monoclinic Ag2AuSbS3 [No. 9] / r²SCAN+rVV10 / V/N 22 Å3/atom
monoclinic lithium magnesium orthosilicate (Li2MgSiO4) [No. 7] / r²SCAN / calculated bandgap energy 5.8 eV
rhombohedral CoAl(BO3)2 [No. 148] / r²SCAN / bulk elastic modulus 233 GPa
cubic MgTiCu2 intermetallic [No. 225] / r²SCAN / V/N 14 Å3/atom
rhombohedral barium titanium tungsten oxide Ba3TiWO8 [No. 160] / r²SCAN / V/N 17 Å3/atom
trigonal sodium orthothioborate (Na3BS3) [No. 150] / GGA-PBE / calculated Eg (direct) 2.82 eV
hexagonal niobium manganese antimonide NbMn2Sb3 [No. 193] / r²SCAN / maximum atomic magnetic moment μ_max 3.91 Bohr magnetons / magnetization 0.71 T / Fermi-level spin polarization magnitude 10 % / energetic preference for ferromagnetism over the lowest-lying alternative ordering 33 meV per magnetic atom
Cs2HgMnCl6 [Fm-3m] / r²SCAN+rVV10 / ρ_calc 4.42 g/cm3 / decomposition energy ΔEd (compound minus competing phases) 4 meV per atom / cohesive energy 3.13 eV atom⁻¹
triclinic cesium tin bromide (CsSnBr3) [No. 2] / r²SCAN+rVV10 / ΔEf -1.4 eV atom⁻¹
Be2Al2O5 [C2/m] / HSE / calculated bandgap energy 8.0 eV
orthorhombic barium chromium phosphide Ba2CrP2 [No. 72] / r²SCAN / maximum atomic magnetic moment μ_max 3.17 Bohr magnetons / magnetization 0.00 T / Fermi-level spin polarization magnitude 0.0 % / energetic preference for ferromagnetism over the lowest-lying alternative ordering -36.2 meV per magnetic atom
monoclinic mercury hafnium fluoride Hg2HfF8 [No. 9] / HSE / ΔEf -2.6 eV atom⁻¹
orthorhombic barium aluminum germanide Ba7Al4Ge9 [No. 42] / r²SCAN / ρ_calc 4.91 g/cm3 / decomposition energy ΔEd (compound minus competing phases) 2 meV per atom / cohesive energy 3.80 eV atom⁻¹ / Fermi-level density of states 0.37 per eV per atom
cubic ordered Cs0.5Na0.5 [No. 216] / GGA-PBE / magnetic moment 0.0 μB per atom
monoclinic sodium zirconium sulfide Na2ZrS3 [No. 12] / r²SCAN / electronic part of the relative permittivity at the r²SCAN level 5.53
TlAgSe [Pnma] / optB86b-vdW / V/N 24 Å3/atom [measured: volume = 25.11 Å³/atom (diffraction)]
orthorhombic K3Hg2Bi3 intermetallic [No. 63] / DFT-LDA / ΔEf -0.4 eV atom⁻¹
tetragonal NiPS [No. 92] / r²SCAN / V/N 16 Å3/atom [measured: NiPS (P213): volume = 14.16 Å³/atom (diffraction)]
Rb2VRh3As4 [Cmme] / GGA-PBEsol / V/N 22 Å3/atom
rhombohedral Na2Si(BO3)2 [No. 148] / r²SCAN+rVV10 / ΔEf -2.6 eV atom⁻¹
trigonal NaGd3N2F4 [No. 164] / GGA-PBE / ρ_calc 6.69 g/cm3 / decomposition energy ΔEd (compound minus competing phases) 122 meV per atom / cohesive energy 5.42 eV atom⁻¹
tetragonal cesium iron fluoride Cs2FeF6 [No. 139] / HSE / V/N 21 Å3/atom
monoclinic sodium copper manganese sulfide NaCuMnS2 [No. 10] / r²SCAN / maximum atomic magnetic moment μ_max 3.84 Bohr magnetons / magnetization 0.00 T / energetic preference for ferromagnetism over the lowest-lying alternative ordering -346 meV per magnetic atom
trigonal bismuth telluride (Bi2Te3) [No. 164] / HSE / calculated Eg (direct) 0.87 eV [measured: Bi2Te3 (R-3m): smallest direct gap = 0.18 eV]